crystal  space group  system  expt.  theory  remark  result
AgTaTe3  Cmcm  -  -  PET-OMat-S (machine-learned potential)  -  average volume per atom 26.5 A^3/atom
Cr₂Mo₆Ti₃Zr  #160  -  -  MACE-MPA-0 (machine-learned potential)  -  ΔHf -0.01 eV per atom
HfGa₂MgO₆  #146  -  -  DFT (r2SCAN)  -  lowest q = 0 optical phonon frequency ν_opt (minus sign if imaginary) 144.2 cm-1
CoTi₂  #140  on the lattice of Zr2Co  -  SCAN+rVV10  -  average DOS within approximately ±0.2 eV of the Fermi level 1.281 states/eV per atom
CsNa2Sb  R3m  -  -  PBEsol on HSE06 bands + spin-orbit coupling  -  300 K electron mobility averaged over x, y and z 326.0 cm2/V·s; basal-plane component of the electron mobility tensor at 300 K 339.8 cm2/V·s; electron mobility parallel to c at 300 K 298.4 cm2/V·s; hole mobility μh at 300 K (averaged over directions) 29.78 cm2/V·s; μh (⊥ c, 300 K) 41.99 cm2/V·s; hole mobility μh along [001] at 300 K 5.351 cm2/V·s
Au3SnBiSb  Cmcm  -  -  hybrid DFT (HSE06)  -  average volume per atom 24.1 A^3/atom
Al₂PAs  #26  +0.5% uniaxial strain along [100]  -  PET-OMat-S (machine-learned potential)  -  average volume per atom 22.2 A^3/atom
Ge₃ScGaTe₆  #160  -  -  hybrid DFT (HSE06)  -  calculated E_gap 0.00 eV
3R-tantalum disulfide  -  -3% uniaxial strain along [0001]  -  HSE06+D3(BJ)  -  average DOS within approximately ±0.2 eV of the Fermi level 0.586 states/eV per atom; mean Fermi velocity ⟨vF⟩ 3.540 10⁵ m/s; total energy per atom referenced to zero strain 4.822 meV/atom; uniaxial stress (tension positive) -2.942 GPa
magnesium selenide (MgSe)  #160  -  MgSe (zincblende, F-43m): band gap 4.0 eV  DFT (r2SCAN)  -  calculated direct band gap 3.351 eV
Sc₄MgC₂S  #187  -  -  DFT (PBEsol)  -  B0 82 GPa
BaAl2O4  P6322  -1.5% uniaxial strain along [0001]  BaAl2O4 (P63): optical gap 6.5 eV (roughly, at 10 K, by ultraviolet excitation spectroscopy, on a powder)  hybrid DFT (HSE06)  -  calculated E_gap 5.55 eV
Ba2SrNa  Cmm2  on the lattice of Ba2SrCa  -  optB88-vdW  doubtful  mean Fermi velocity ⟨vF⟩ 2.811 10⁵ m/s
PbSnGe₂  #26  -  -  DFT (PBEsol)  without LO-TO splitting  highest phonon wavenumber at q = 0 (without LO–TO splitting) 220 cm-1
Hf₃S₂SeTe₃  #146  -  -  hybrid DFT (HSE06)  doubtful  calculated E_gap 0.32 eV
La4PAsSb2  P2/m  -  -  hybrid DFT (HSE06)  -  θD from elastic constants 268.6 K